Computed values

compound & space group & case & theory & remark & result & experimental value \\
\hline
SrZn₂P₂ & I4/mmm & - & TM & doubtful: the gap is so narrow that the bands may be inverted & harmonic average of the effective mass of holes over crystal directions 0.312 m_e & - \\
PtCuAl₂ & Fm3̄m & Pt_Cu⁰ center, pure-element reservoirs, 32-atom supercell & PET-OMat-S (machine-learned potential) & - & formation energy E_f -1.17 eV & - \\
ordered Mg₀.₄Zn₀.₆S₀.₈Se₀.₂ & Cm & (010) slab, slab thickness = 3.9 Å & HISS+SOC & - & conduction band minimum below the vacuum level 2.80 eV & - \\
Ag₂PbGeS₄ & Ama2 & Ag_Ge⁰ center, 32-atom host supercell & SCAN & - & theoretical largest spacing between adjacent energy levels near the Fermi level 1.357 eV; theoretical gap between the highest occupied and lowest unoccupied levels 0.000 eV & undoped Ag2PbGeS4 (Ama2): band gap = 1.82 eV (absorption onset) \\
RbY₂TlS₄ & P6̄m2 & (112̄0) slab, slab thickness = 10.0 Å & GAM & - & conduction band minimum below the vacuum level 2.00 eV & - \\
BaPtBiO₆ & P312 & Biᵢ⁰ center, 27-atom host supercell & PBEsol & - & density of states within about 0.4 eV of the Fermi energy 0.018 states/eV per atom & - \\
alpha-Sr₂VO₄ & I4/mmm & - & r²SCAN+rVV10 & - & density of states within about 0.2 eV of the Fermi energy 0.291 states/eV per atom; spin polarisation near the Fermi level 97.82 %; maximum atom-resolved spin moment 0.996 μB & - \\
SnSi3C & C2/m & neutral Si vacancy (next to 1 C), 30-atom cell, from the pure elements & PBEsol & - & formation energy E_f -1.25 eV & - \\
MgLaZnIn & F-43m & Hg substituting for Zn, 1 in 8 & PBEsol & - & substitutional energy -0.56 eV & - \\
antifluorite Mg2Ge & Fm-3m & Rh substituting for Mg, 6.25% Rh & PBEsol & doubtful & total spin magnetic moment of the cell 0.162 μB; maximum atom-resolved spin moment 0.054 μB & - \\
ThNAt & P4/nmm & sheet, 2 layers & MS0 & - & conduction band minimum below the vacuum level 2.84 eV & - \\
YbZnPb & - & film with its surfaces parallel to the (101̄0) planes, ~8 Å thick, outermost Zn replaced by Li & HSE06 & - & WF 3.71 eV & - \\
Ag₂HgSnS₂Se₂ & C2 & - & HSE06 & - & formation energy -0.33 eV/atom & - \\
Li6P2Te7Se & Pm & - & PBEsol & - & V/N 27.8 Å³/atom & - \\
Ti₂V₂C₃N & R3̄m & - & mBEEF & - & density of states within about 0.4 eV of the Fermi energy 0.437 states/eV per atom & - \\
ordered MoS₁.₅Te₀.₅ & P2/m & 2D slab, 2-layer stack & PET-OMat-S+D3(BJ) (machine-learned potential) & - & cleavage energy E_cl 0.59 J/m2 & - \\
magnesium aluminate & Cmcm & Se_Al center, 1 in every 12 substituted & HSE06 & - & substitutional energy 10.24 eV & - \\
cristobalite-type germanium dioxide & P4₁2₁2 & Co_Ge center, 1 in every 8 substituted & PBEsol & - & substitutional energy 3.96 eV & - \\
marcasite-type ruthenium dinitride & - & (001) slab, slab thickness = 6.7 Å & r2SCAN & - & density of states within about 0.2 eV of the Fermi energy 0.386 states/eV per atom & - \\
HfFePtAl & F4̄3m & (110) slab, slab thickness = 6.6 Å & HSE06 & - & spin polarisation near the Fermi level -16.19 %; maximum atom-resolved spin moment 2.785 μB & - \\
MoRh7 & Fm-3m & neutral Rh vacancy (next to 12 Rh), 32-atom cell, Rh-rich & HSE06 & doubtful: it includes the strain energy of another functional's geometry & formation energy E_f 2.21 eV & - \\
Sr₃PdP₄ & Immm & Ba_Sr center (8-fold site), 1 in every 12 substituted & BEEF-vdW & - & density of states within about 0.4 eV of the Fermi energy 0.292 states/eV per atom & - \\
CaAuZn₂ & Cmcm & (001) slab, slab thickness = 10.2 Å & HSE06 & doubtful & density of states within about 0.2 eV of the Fermi energy 0.372 states/eV per atom & - \\
CeCo₂P₂ & I4/mmm & V_Co⁰ center, pure-element reservoirs, 25-atom supercell & PBEsol & - & formation energy E_f 1.06 eV & - \\